Simulation summary

* Sm2O3 [C2/m]: PBE0 lattice constant a 14.257 Å, lattice constant b 3.605 Å, lattice constant c 8.850 Å, cell angle β 100.10 degrees; vs measured: a = 14.16, b = 3.621, c = 8.84 Å (powder X-ray diffraction, on the paper's own axes)
* corundum-type Mg<sub>4</sub>Ta<sub>2</sub>O<sub>9</sub>: r2SCAN highest phonon at Γ with LO-TO splitting 818 cm⁻¹
* Cu<sub>3</sub>SbSe<sub>3</sub> [No. 62]: revPBE+D3 (remark: it relaxed far from the starting structure) lattice constant a 7.695 Å, lattice constant b 10.245 Å, lattice constant c 6.562 Å; vs measured: a = 7.987, b = 10.614, c = 6.837 Å (diffraction, on the paper's own axes)
* GdFeO3-type YTiO<sub>3</sub>: RPBE formation energy -3.01 eV/atom